DFT results

Q: What does r2SCAN give for tetragonal YMnPt (space group P4/nmm)?
A: The maximum local magnetic moment is 4.11 Bohr magnetons, the net magnetization is 0.00 T, the magnitude of the spin polarization at the Fermi level is 0.0 % and the lowest energy among non-FM spin configurations, referenced to FM is -92 meV per magnetic atom.

Task: estimate the r2SCAN result for rhombohedral LiGdPdPb6 (space group R3m).
Answer: V/N 29.0 Å³/atom

Q: What does PBE give for Sc2VIr5B2 (space group P4/mbm)?
A: The V/N is 13.6 Å³/atom.
In the lab, it shows a volume of 13.45 Å³/atom (diffraction).

Task: estimate the HSE06 result for monoclinic Rb2TlLuF6 (space group P2_1).
Answer: calculated band gap 5.71 eV